Calculated properties

Au4N3F3 [C2] / r2SCAN / ΔH_f: 0.33 eV/atom
fcc Ca [Fm-3m] / PBE / V/N: 42.1 Å³ per atom [experimental value: volume 43.63 Å³/atom (299 K, diffraction)]
3C-SiC [F-43m], +2.4% uniaxial strain along [001] / PBE0 / theoretical bandgap energy: 2.90 eV [experimental value: unstrained SiC (beta, F-43m): band gap 2.4 eV]
Fe6ScGe6 [P6/mmm], spins alternating (0001) planes / PBEsol (remark: doubtful: it includes the strain energy of another functional's geometry) / relative energy vs. the run started from ferromagnetic order: -35.32 meV per Fe atom
Al5CoMoTi [P4/mmm], +1.5% uniaxial strain along [100], other dimensions held / PBE / DOS within ~0.2 eV of E_F: 0.744 states/eV per atom / E_strained − E_unstrained: 1.771 meV atom⁻¹ / applied uniaxial stress (σ > 0 for tension): 2.783 GPa
Ti2Sc2O7 [C2/m], +1.5% biaxial strain in the (010) plane / r2SCAN / theoretical bandgap energy: 4.18 eV
Hf6CoBi2 [P-62m], -1.5% biaxial strain in the (0001) plane / PBE / DOS within ~0.2 eV of E_F: 0.703 states/eV per atom / E_strained − E_unstrained: 6.533 meV atom⁻¹ / mean biaxial stress (tension positive): -3.190 GPa
Nb4TaZrN6 [C2/m], at 5 GPa / PET-OMat-S (machine-learned potential) / V/N: 11.0 Å³ per atom